Calculated properties

Task: estimate the r²SCAN result for GaAlGe2Te2 (R3m).
Answer: atomic volume 28.9 Å³/atom

Q: What does r2SCAN+rVV10 give for K3In2Br5 (I4/mmm)?
A: The atomic volume is 35.0 Å³/atom.

Task: estimate the r²SCAN result for U2Co3Al (P63/mmc).
Answer: formation energy from the elements -0.21 eV/atom

Task: estimate the PBE result for cubic inverse perovskite Ca3GeO.
Answer: atomic volume 21.2 Å³/atom
As measured, it has a volume of 21.14 Å³/atom (diffraction).

Q: What does HSEsol give for NaLiGa2Te4 (I222)?
A: The formation energy from the elements is -0.66 eV/atom.

Task: estimate the the free ion's multiplets result for ErBi (Fm-3m).
Answer: effective paramagnetic moment μ_eff of the isolated f-electron ion at 300 K 9.6 μ_B

Q: What does HSE06 give for Cs3AuC4 (R-3m)?
A: The theoretical lowest direct bandgap is 3.88 eV, the crystallographic density Dx is 4.20 g/cc and the decomposition energy (negative if stable) is 339 meV per atom.

Q: What does r2SCAN+rVV10 give for Cs4MgBi2 (R-3m)?
A: The atomic volume is 57.6 Å³/atom.

Q: What does TASK give for Ba2SrWO6 (C2/m)?
A: The theoretical difference between the minimum direct gap and the fundamental gap with the TASK functional is 0.14 eV.

Q: What does r²SCAN give for HfAl2 (Fd-3m)?
A: The B0 is 128 GPa.

Task: estimate the r2SCAN+rVV10 result for AgZrSe2 (P-3m1).
Answer: magnetic moment 0.00 μB per atom

Task: estimate the r²SCAN result for ScCo2Zn (Fm-3m).
Answer: magnetic moment 0.00 μB per atom

Q: What does PBE give for infinite-layer SrCuO2 (P4/mmm)?
A: The formation energy from the elements is -1.70 eV/atom.

Q: What does HSE06 give for NbO2Br (Ama2)?
A: The theoretical lowest direct bandgap is 2.76 eV.

Task: estimate the r2SCAN+U result for Ni5Mn2O8 (Immm).
Answer: site magnetic moment (max.) 4.17 μ_B, magnetization 0.47 T and min(E_non-FM) − EFM -85 meV per magnetic atom

Q: What does HSE06 give for NaYBe2F8 (I-4m2)?
A: The atomic volume is 11.7 Å³/atom.

Task: estimate the r2SCAN+rVV10 result for Cs2FeCl4 (Pnma).
Answer: crystallographic density Dx 3.42 g/cc, decomposition energy (negative if stable) 8 meV per atom and cohesive energy 3.56 eV/atom

Q: What does HSE06 give for Li2SrCaH6 (P4/mmm)?
A: The theoretical energy gap is 2.20 eV.

Q: What does r2SCAN+rVV10 give for Ga2CrSbTe3 (R3m)?
A: The theoretical energy gap is 0.10 eV.

Q: What does r²SCAN give for Tm4AuN3 (P6_3/mmc)?
A: The atomic volume is 15.9 Å³/atom.

Q: What does an independent-particle absorption spectrum (r2SCAN+rVV10, shifted to HSE06's gap) give for TlCa2TaO6 (P2_1/c) (gap: HSE06, wavelength: 589, thickness: 500)?
A: The Abbe number (νd) is 24.4.

Task: estimate the PBEsol result for K2Cu2Cd(CN)6 (C2/m).
Answer: atomic volume 18.4 Å³/atom

Task: estimate the PBE result for KFeVO4 (I-4).
Answer: theoretical energy gap 0.00 eV

Task: estimate the r²SCAN result for CoFe2O4 (Imma).
Answer: crystallographic density Dx 5.42 g/cc and cohesive energy 5.18 eV/atom
When CoFe2O4 (Fd-3m) is measured, the density is 5.3 g/cm³ (given as specific gravity).

Task: estimate the r²SCAN result for NaFeF4 (P-3).
Answer: atomic volume 13.0 Å³/atom
When NaFeF4 (P21/c) is measured, the volume is 12.99 Å³/atom (diffraction).

Q: What does PBE give for VMoBC (Cmcm)?
A: The B0 is 287 GPa.

Q: What does HSE06 give for CaBe(OH)4 (I222)?
A: The magnetic moment is 0.00 μB per atom.

Task: estimate the r²SCAN result for Na2Be2Si3O9 (Pnma).
Answer: atomic volume 11.8 Å³/atom

Q: What does PBE give for Pd2O3 (R-3c)?
A: The crystallographic density Dx is 7.40 g/cc, the decomposition energy (negative if stable) is 129 meV per atom, the cohesive energy is 3.64 eV/atom and the DOS(EF) is 0.75 per eV per atom.

Q: What does r²SCAN give for SrCu2In3 (P6/mmm)?
A: The crystallographic density Dx is 7.07 g/cc, the decomposition energy (negative if stable) is 73 meV per atom, the cohesive energy is 3.05 eV/atom and the DOS(EF) is 0.32 per eV per atom.

Task: estimate the r²SCAN result for YAlO3 (Pmc2_1).
Answer: crystallographic density Dx 5.39 g/cc and cohesive energy 6.81 eV/atom
Experiment gives YAlO3 (Pnma) a density of 5.37 g/cm³ (298 K, Ce-activated).

Q: What does r2SCAN+rVV10 give for Ti5Sn2S12 (C2/m)?
A: The crystallographic density Dx is 3.49 g/cc, the decomposition energy (negative if stable) is 66 meV per atom, the cohesive energy is 4.84 eV/atom and the DOS(EF) is 0.16 per eV per atom.